DFT results

Formula & Space group & Case & Functional & Remark & Volume [Å³ per atom] & experiment \\
\hline
SrGaAlS4 & P4/nbm & - & r2SCAN0 & - & 24 & - \\
In$_2$NiCo$_2$ & #160 & - & optPBE-vdW & doubtful: it relaxed to a cell whose proportions differ from the given one's by over 8% & 16 & - \\
Ga$_5$P$_2$As$_2$Sb & #160 & -0.5% isotropic strain within the (10$\bar{1}$0) plane & GFN1-xTB (tight binding) & - & 24 & - \\
In$_4$ScN$_5$ & #119 & - & DFT-PBEsol & - & 15 & - \\
MoW$_2$TaP$_4$ & #5 & - & SevenNet-0 (machine-learned potential) & - & 15 & - \\
Nb$_4$N$_5$ & #87 & -0.8% isotropic strain within the (001) plane & DFT-r2SCAN & - & 11 & unstrained Nb4N5 (I4/m): volume 11.28 Å³/atom (diffraction) \\
Hg$_2$Mg$_2$SSe$_3$ & #156 & -1% isotropic strain within the (10$\bar{1}$0) plane & PET-OMAD-S (machine-learned potential) & - & 26 & - \\
rock-salt indium monoselenide & #225 & +0.75% isotropic strain within the (001) plane & PET-OMAD-S (machine-learned potential) & - & 25 & - \\
SrMg4Sc & F-43m & +2.4% uniaxial strain along [110] & DFT-PBEsol & - & 27 & - \\
strontium orthogermanate (Sr$_2$GeO$_4$) & #11 & P = 2 GPa & PET-OMAD-S+D3(BJ) (machine-learned potential) & - & 15 & - \\
MoKCl$_6$ & #148 & - & PET-OMat-S (machine-learned potential) & - & 31 & - \\
orthorhombic ZnSiN2 & Pna21 & +0.5% biaxial strain in the (001) plane & r2SCAN+D3(BJ) & - & 10 & - \\
Cd3ZnS4 & Pmm2 & - & DFT-r2SCAN & - & 24 & - \\
FeB-type zirconium monogermanide & - & - & PET-MAD-S 1.6 (machine-learned potential) & - & 19 & - \\
Al$_4$CdAs$_4$S & #160 & +1.5% isotropic strain within the (0001) plane & PET-MAD-S 1.6 (machine-learned potential) & - & 24 & - \\
delafossite CoPdO$_2$ & - & under uniaxial strain of +1% in the [0001] direction & PET-OMat-S (machine-learned potential) & - & 11 & - \\
Cs$_3$PS$_3$ & #160 & - & DFT-HSE06 & - & 35 & - \\
AlGa$_2$InAs$_4$ & #38 & - & r2SCAN-L & - & 24 & - \\
high-temperature hexagonal barium aluminate & - & under uniaxial strain of -1.5% in the [1$\bar{1}$00] direction & DFT-HSE06 & - & 15 & unstrained BaAl2O4 (P6322): volume 14.88 Å³/atom (diffraction) \\
Si3Ge2Sn & I-4m2 & at 3 GPa & DFT-PBEsol & - & 22 & - \\
Zn$_5$HgCdSe$_7$ & #160 & - & Stillinger-Weber (force field) & - & 24 & - \\
AuAgSr$_2$O$_4$ & #12 & +1% isotropic strain within the (100) plane & PBEsol+D3(BJ) & - & 15 & - \\
CaLaAuCu & Amm2 & - & SevenNet-0 (machine-learned potential) & - & 26 & - \\
Co$_2$CaGe$_2$ & #139 & - & DFT-PBEsol & - & 16 & - \\
CuPdLa$_2$Ge$_2$ & #187 & P = 3 GPa & optPBE-vdW & - & 22 & - \\
rutile-type calcium chloride & - & - & DFT-r2SCAN & - & 29 & CaCl2 (Pnnm): volume 28.09 Å³/atom (diffraction) \\
C15 Co$_2$Nb & #227 & under uniaxial strain of +3% in the [111] direction & DFT-r2SCAN & - & 13 & unstrained Co2Nb (Fd-3m): volume 12.95 Å³/atom (diffraction) \\
hydrogen (H) & #194 & P = 4 GPa & PET-MAD-S 1.6+D3(BJ) (machine-learned potential) & - & 6 & - \\
Sc2H2IBr3 & P3m1 & - & r2SCAN+D3(BJ) & - & 20 & - \\
Mo$_3$Ta$_2$ & #139 & - & SevenNet-0 (machine-learned potential) & - & 17 & - \\
Sr2ScBiO6 & R-3 & - & DFT-HSE06 & - & 14 & - \\
Zn$_2$Mg$_2$S$_3$Te & #65 & - & PBEsol+D3(BJ) & - & 18 & - \\